First-principles data

formula; space group; system; functional; remark; result; experiment
AgCl₃; R3̄m; -; PBEsol; -; V/N 25.3 Å³/atom; -
Cu3In2Ag; Amm2; -; PBEsol; -; density of states within about 0.2 eV of the Fermi energy 0.247 states/eV per atom; -
FeCu8; I4/mmm; -; SevenNet-0 (machine-learned potential); -; lowest zone-centre optic mode frequency (negative when imaginary) 128.6 cm^-1; -
BaAgN; C2/c; +2.4% [010] uniaxial strain; HSE06; -; calculated lowest direct bandgap 1.259 eV; -
LiIn₂GaI₄; P2/m; -; GAM; -; ΔHf -0.72 eV atom⁻¹; -
Pb₅HgS₃Te₃; P3m1; -; vdW-DF; -; ΔHf -0.52 eV atom⁻¹; -
CsLi₃Ta₄S₁₂; Im3̄; -; N12; doubtful: the gap is so narrow that the bands may be inverted; electron effective mass m* 0.10 m₀; -
orthorhombic Cu₂GeSe₃; -; +2.25% [010] uniaxial strain; PBEsol; -; calculated Eg 0.00 eV; unstrained Cu2GeSe3 (Imm2): band gap 0.78 eV
UGa₂; P6/mmm; -; PBEsol; doubtful: the cell's symmetry or starting geometry may have kept it from a lower structure; "density of states within about 0.2 eV of the Fermi energy 1.392 states/eV per atom; average electron speed at the Fermi level 2.458 10⁵ m/s; DOS spin polarization near EF 24.30 %; max. atomic spin moment ms 1.947 μ_B"; ordered moment 3 μB (for U, neutron diffraction)
C₁₄H₂₄Ge₂; C2/m; -; HSE06+D3; -; "calculated lowest direct bandgap 5.815 eV; hole effective mass (harmonic mean over directions) 2.798 m₀"; -
V₅Al₂C₃; R3̄m; -; SevenNet-l3i5 (machine-learned potential); -; V/N 11.5 Å³/atom; -
CuHg₂GaSe₄; Aem2; -; mBEEF; doubtful: it includes the strain energy of another functional's geometry; ΔHf -0.34 eV atom⁻¹; -
CoTaMo4; Cmmm; -; AM05; -; "density of states within about 0.2 eV of the Fermi energy 1.054 states/eV per atom; DOS spin polarization near EF 3.83 %; max. atomic spin moment ms 1.354 μ_B"; -
Nb2AlC MAX phase; P63/mmc; -; optB86b-vdW; -; density of states within about 0.2 eV of the Fermi energy 0.399 states/eV per atom; -
HfNb2MoS8; Imm2; -; rev-vdW-DF2; -; V/N 19.5 Å³/atom; -
BaSr₃O₃; Imm2; (001) plane strained biaxially by -1%; PBEsol; doubtful: the gap is so narrow that the bands may be inverted; electron effective mass m* 0.32 m₀; -
PdNi4; C2/m; -; SevenNet-l3i5 (machine-learned potential); -; bulk modulus B0 190 GPa; -
ZrRuCoGa; F4̄3m; -; PBEsol; without LO-TO splitting; highest-frequency Γ mode without LO–TO splitting 228 cm^-1; -
TaCoSe₅; Cmcm; -; r²SCAN+rVV10; -; ΔHf -0.52 eV atom⁻¹; -
CdSnSeTe; P3m1; -; rVV10; -; V/N 33.8 Å³/atom; -
AlGa₂N₃; P3̄m1; -; HSE06; -; calculated Eg 2.83 eV; AlGa2N3 (alloy, P63mc): band gap 4.09 eV (film, photoluminescence peak)
Au₄Zn₂Al; I4/mmm; +2.4% biaxial (001) strain at constant perpendicular cell length; AM05; doubtful: it relaxed to a cell whose proportions differ from the given one's by over 8%; calculated Eg 0.00 eV; -
Fe4PtPdNi2; Cmmm; at 10 GPa; MVS; -; magnetic moment 1.73 Bohr magnetons per atom; -
Hf₂VS₆; R3̄; (0001) plane strained biaxially by -3%; rev-vdW-DF2; -; "density of states within about 0.2 eV of the Fermi energy 0.457 states/eV per atom; DOS spin polarization near EF 86.06 %; max. atomic spin moment ms 0.963 μ_B; energy difference ΔE with respect to the unstrained lattice 19.26 meV/atom; mean in-plane stress σ∥ (positive = tensile) -5.195 GPa"; -
Cs₂H₂SSe; P1̄; -; PBEsol; -; electron effective mass m* 0.36 m₀; -
Ga₆P₂AsSb₃; P3m1; (0001) plane strained biaxially by +1%; PET-MAD-S 1.6 (machine-learned potential); -; V/N 25.3 Å³/atom; -
Li₂Ba₂SbBi; P6̄m2; -; r2SCAN; -; V/N 32.8 Å³/atom; -
NbAlF3; Pm-3m; -; vdW-DF-cx; -; density of states within about 0.2 eV of the Fermi energy 1.274 states/eV per atom; -
RhCo7; Fm-3m; +4.5% biaxial strain in the (001) plane, other dimensions held; PBEsol; -; "density of states within about 0.2 eV of the Fermi energy 1.283 states/eV per atom; DOS spin polarization near EF -71.44 %; max. atomic spin moment ms 1.824 μ_B; MAE (positive for easy axis) -0.057 meV/atom; volumetric magnetocrystalline anisotropy Kmc (positive for easy axis, negative for easy plane) -0.770 MJ/m³; orbital part of the moment on the most strongly magnetic element 0.085 μ_B"; -
W₂Pd₃Pt₃; C222; -; HSE06; -; bulk modulus B0 289 GPa; -
Co₃Al₄; I4/mmm; -; rVV10; -; "density of states within about 0.2 eV of the Fermi energy 0.529 states/eV per atom; DOS spin polarization near EF -14.75 %; max. atomic spin moment ms 1.068 μ_B; MAE (positive for easy axis) -0.090 meV/atom; volumetric magnetocrystalline anisotropy Kmc (positive for easy axis, negative for easy plane) -1.126 MJ/m³; orbital part of the moment on the most strongly magnetic element 0.041 μ_B"; -
Ti2GeAs3; P-4m2; -; SG4; -; calculated Eg 0.00 eV; -